Within diffusion Monte Carlo, anglesite (plumbous sulfate) (No. 62) (on the r2SCAN structure) is found to have a cohesive energy (E_c) of 4.41 eV atom⁻¹. In experiments on it, the cohesive energy is 2390.4 kJ/mol (standard enthalpy of atomisation at 298 K).
Within SCAN, HfPtSn (F-43m) is found to have a lattice constant a of 6.297 Å. Experiment gives HfPtSn (F-43m) a = 6.31 Å (diffraction).
CeRu₄Sb₁₂ (No. 204) was studied in PBE+D3, where its spin moment of cerium equals 0.58 Bohr magnetons.
Within HSEsol, rhenium tetraboride (No. 194) is found to have a B_0 of 344 GPa.
Within vdW-DF-cx, beta-brass (CuZn) (No. 221) is found to have a modulus of elasticity in shear (isotropic) of 35.1 GPa, an aggregate Young's modulus of 96.7 GPa, a ν_iso of 0.378, an elastic modulus C11 of 139 GPa, an elastic modulus C12 of 128 GPa and an elastic modulus C13 of 128 GPa. In experiments on it, the shear modulus is 36.9 GPa (298 K, Hill average of single-crystal elastic constants, ultrasonic), the Poisson's ratio is 0.356 (298 K, adiabatic, Hill average of single-crystal elastic constants, ultrasonic), the C11 is 127.9 GPa (beta-brass, single crystal, 298 K, ultrasonic pulsing) and the C12 is 109.7 GPa (experiment). In experiments on CuZn (bcc), the Young's modulus is 98.067 GPa (polycrystal).
BaLa₂ZnO₅ (No. 140) was studied in PBE0, where its calculated minimum vertical gap between the valence and conduction bands equals 5.68 eV.
CsCdAuS₂ (No. 67) was studied in r²SCAN, where its calculated VBM–CBM gap equals 2.59 eV. In experiments on CsCdAuS2 (phase not stated), the band gap is 3.0 eV.
Within LDA, hexagonal gallium monosulfide is found to have a formation energy from the elements of -0.67 eV atom⁻¹. Experiment gives it a formation enthalpy of -210 kJ/mol (298 K, thermochemical tables).
Within PBE0, CsPbI₂Br (No. 62) is found to have a formation energy from the elements of -1.25 eV atom⁻¹.
uranium diboride (No. 191) was studied in PET-OMATPES (a learned potential that was trained on r2SCAN), at its own relaxed structure and not DFT's, where its average volume per atom equals 11.1 Å^3/atom. Measurements on UB2 (P6/mmm) find a volume of 11.28 Å³/atom (diffraction).
9R-BaRuO3 (R-3m) was studied in r2SCAN+D4, where its spin moment of ruthenium equals 0.86 Bohr magnetons.
Within OFR2, diamond cubic elemental silicon (remark: the same as without the splitting, since it has no polar mode) is found to have a NAC-corrected ω_max at Γ of 514 cm-1. In the lab, it shows a zone-centre LO phonon of 63 meV, or 508 cm⁻¹ (300 K).
Within HSE06, CsDyCdSe₃ (No. 63) is found to have a lattice constant a of 4.284 Å, a b lattice parameter of 16.216 Å and a lattice parameter c of 11.159 Å. Experiment gives CsDyCdSe3 (Cmcm) a = 4.242, b = 15.827, c = 11.083 Å (153 K, diffraction, on the paper's own axes).
Mn₃B₄ (No. 71) was studied in RPBE, where its spin moment of manganese equals 1.80 Bohr magnetons. In experiments on it, the ordered moment is 0.44 μB (orthorhombic, for Mn, 4.2 K, Mn II site).
Within HSE06 with spin-orbit coupling, Cs₂In₂(Te₄O₁₀)(TeO₃)₂ (No. 2) (on the r2SCAN structure) is found to have a calculated VBM–CBM gap of 4.34 eV.
skutterudite rhodium triantimonide was studied in revPBE+D3, where its lattice constant a equals 9.215 Å. Experiment gives RhSb3 (Im-3) a = 9.232 Å (skutterudite, 298 K).
chalcopyrite AgFeSe₂ was studied in PBE+U, where its calculated VBM–CBM gap equals 0.00 eV. Experiment gives AgFeSe2 (I-42d) a band gap of 0.23 eV (chalcopyrite).
AlBr3 (P21/c) was studied in B3LYP (remark: it relaxed far from the starting structure), where its formation energy from the elements equals -1.38 eV atom⁻¹. In the lab, AlBr3 (P21/c) shows a formation enthalpy of -132 kcal/mol, or -1.43 eV/atom (298.15 K).
magnesium aluminium oxide spinel was studied in r2SCAN+rVV10, where its average volume per atom equals 9.4 Å^3/atom. Experiment gives MgAl2O4 (Fd-3m) a volume of 9.87 Å³/atom (diffraction).
GdFe3(BO3)4 (R32) (on the r2SCAN+U structure) was studied in HSE06, where its calculated VBM–CBM gap equals 3.76 eV.
Within LAK, BaMn2P2 (I4/mmm) is found to have a spin moment of manganese of 3.92 Bohr magnetons. In the lab, it shows an ordered moment of 4.2 μB (ThCr2Si2-type tetragonal, powder, for Mn, neutron diffraction).
cubic barium metastannate (on the r2SCAN structure) was studied in r2SCAN with independent particles and HSE06's gap, where its optical dielectric constant equals 4.01. Experiment gives BaSnO3 (Pm-3m) an electronic permittivity of 3.3 (cubic perovskite, single crystal).
Within HSEsol, YCo₃B₂ (No. 191) is found to have a lattice constant a of 5.023 Å and a lattice parameter c of 2.911 Å. In the lab, it shows a = 5.033, c = 3.038 Å (diffraction).
Within HSEsol, chalcopyrite CGSe (No. 122) is found to have an average volume per atom of 21.4 Å^3/atom. In the lab, CuGaSe2 (I-42d) shows a volume of 21.76 Å³/atom (293 K, diffraction).